When tetragonal La5SbTe4 (space group I4/mmm) is calculated with r²SCAN+rVV10, the average volume per atom is 34 Å3/atom.
We ran DFT (r2SCAN) on hexagonal CoTi6As2 (space group P-62m) and found that its average volume per atom is 15 Å3/atom.
When monoclinic SnMg3Cs2P4 (space group Cm) is calculated with DFT (r2SCAN), the average volume per atom is 28 Å3/atom.
When orthorhombic TaCu2RbSe4 (space group Ama2) is calculated with DFT (r2SCAN), the average volume per atom is 27 Å3/atom. Measurements on it find a volume of 26.66 Å³/atom (diffraction).
We ran r²SCAN+D4 on orthorhombic SbSe (space group Cmce) and found that its average volume per atom is 28 Å3/atom.
We ran DFT (r2SCAN) on trigonal Ta6CN2 (space group P-31m) and found that its average volume per atom is 13 Å3/atom.
When cubic AlVNi2 (space group Fm-3m) is calculated with DFT (r2SCAN), the average volume per atom is 12 Å3/atom.
We ran DFT (r2SCAN) on triclinic Sr12Si12CO36 (space group P1) (treated as non-magnetic) and found that its average volume per atom is 15 Å3/atom.
When rhombohedral HfZnF6 (space group R-3) is calculated with r²SCAN+rVV10, the average volume per atom is 13 Å3/atom.
We ran DFT (r2SCAN) on orthorhombic Ga2Cu3Pd3 (space group Pmmm) and found that its average volume per atom is 13 Å3/atom.
We ran r²SCAN+U on orthorhombic Cr7Ho8SbO32 (space group I222) and found that its average volume per atom is 13 Å3/atom.
We ran hybrid DFT (HSE06) on Al5O6(BO3) (space group Cmc21) and found that its average volume per atom is 11 Å3/atom. Measurements on it find a volume of 10.91 Å³/atom (diffraction).
We ran r²SCAN+rVV10 on RbKTe2 (space group Pmc21) and found that its average volume per atom is 37 Å3/atom.
When hexagonal AuBaAs (space group P6_3/mmc) is calculated with DFT (r2SCAN), the average volume per atom is 28 Å3/atom.
We ran r²SCAN+rVV10 on orthorhombic V2MgO5 (space group Cmcm) and found that its average volume per atom is 12 Å3/atom.
When antifluorite magnesium germanide (space group Fm-3m) is calculated with DFT (r2SCAN), the average volume per atom is 22 Å3/atom.